Q: What does HISS give for CoCuIn (No. 107)?
A: The C$_{13}$ is 116.8 GPa, the C$_{33}$ is 191.2 GPa, the C$_{44}$ is 73.54 GPa, the Voigt-Reuss-Hill Poisson ratio ν$_{VRH}$ is 0.318, the longitudinal wave velocity of the polycrystalline aggregate is 4.712 km s⁻¹ and the polycrystalline shear wave velocity is 2.436 km s⁻¹.

Q: What does r2SCAN give for Ni$_{3}$AlS$_{4}$ (No. 121)?
A: The V/N is 16.5 A^3/atom.

Task: estimate the HSE06 result for Mn$_{5}$CoSi$_{6}$ (No. 71) (remark: not the ground state).
Answer: calculated band gap 0.00 eV

Task: estimate the WC result for YCo (No. 63) ([100] axis strained uniaxially by -1%).
Answer: electronic density of states near the Fermi level (within about 0.2 eV) 0.924 states/eV per atom, average band velocity magnitude at E$_{F}$ 1.745 10⁵ m/s, strain energy 0.231 meV atom⁻¹ and applied uniaxial stress (σ > 0 for tension) -0.533 GPa

Task: estimate the HSE06 result for β-tridymite SiO2 (P63/mmc) (+1.5% shear strain between [11-20] and [0001]).
Answer: calculated minimum direct energy gap 7.184 eV, strain energy 0.586 meV atom⁻¹ and stress in shear 0.740 GPa
In experiments on unstrained SiO2 (P42/mnm), the optical gap is 8.75 eV (single crystal, 290 K, optical absorption threshold).

Q: What does HSE06 give for TaCoNiAl$_{5}$ (No. 25)?
A: The V/N is 13.8 A^3/atom.

Q: What does r²SCAN+rVV10 give for SrPb2Br6 (R-3m) (on the lattice of CaPb2Br6)?
A: The mean NN distance is 3.021 Å and the average nearest-neighbor distance at the 6-coordinate Sr site is 3.007 Å.

Task: estimate the LDA result for TaTi$_{4}$W$_{5}$ (No. 123).
Answer: V/N 15.4 A^3/atom

Task: estimate the Stillinger-Weber (force field) result for HgZn$_{5}$S$_{5}$Se (No. 156).
Answer: G$_{VRH}$ 27.50 GPa, Hill Young's modulus E$_{H}$ 74.25 GPa, C$_{11}$ 119.0 GPa, C$_{12}$ 62.28 GPa, C$_{13}$ 62.38 GPa and C$_{33}$ 131.3 GPa

Q: What does HSE06 give for Ge$_{7}$Se$_{6}$Te (No. 12)?
A: The calculated band gap is 0.26 eV.

Task: estimate the LDA result for C12H12S4 (P21/c) (at 4 GPa).
Answer: m$_{h}$* (harmonic average over directions) 0.536 m_0

Q: What does HSE06 give for MgZnLa2Ge2 (Immm)?
A: The electronic density of states near the Fermi level (within about 0.2 eV) is 0.415 states/eV per atom, the G$_{VRH}$ is 41.13 GPa, the Hill Young's modulus E$_{H}$ is 100.4 GPa, the Voigt-Reuss-Hill Poisson ratio ν$_{VRH}$ is 0.221, the longitudinal wave velocity of the polycrystalline aggregate is 4.435 km s⁻¹ and the polycrystalline shear wave velocity is 2.655 km s⁻¹.